First-principles data

Formula & Symmetry & Functional & Result & experimental value \\
\hline
C12H6Se6 & C2/c, No. 15 & r²SCAN+D3(BJ) & a-axis lattice constant 23.98 Å; length of lattice vector b 10.57 Å; c-axis lattice parameter 5.735 Å; mass per unit volume 2.854 g/cm³; mean nearest-neighbour (NN) spacing 1.360 Å; angle between the a and c axes of the conventional cell 93.05 ° & a = 24.64, b = 11.077, c = 5.64 Å (single crystal, 295.02 K, single-crystal X-ray diffraction, on the paper's own axes) \\
NiCe & Pm-3m, No. 221 & DFT-PBEsol & theoretical VBM–CBM gap 0.00 eV & NiCe (Cmcm): band gap 0 eV (a metal, no gap) \\
BaGe3Te4 & Pm, No. 6 & GW (G0W0 from r²SCAN) & strong-absorption onset (α = 10 μm⁻¹) 1.600 eV; R at 589 nm 43.37 %; refractive index n (λ = 589 nm) 4.391; k at 589 nm 1.398; refractive index n (λ = 193 nm) 1.217; k at 193 nm 2.042 & - \\
Ni4MnGe6 & I-42m, No. 121 & DFT (r2SCAN) & single-crystal elastic constant C13 74.19 GPa; single-crystal elastic constant C33 211.4 GPa; single-crystal elastic constant C44 40.68 GPa; highest spin magnetic moment among all atomic sites 4.246 μB; ν_VRH 0.358; longitudinal wave velocity of the polycrystalline aggregate 4.810 km s⁻¹ & - \\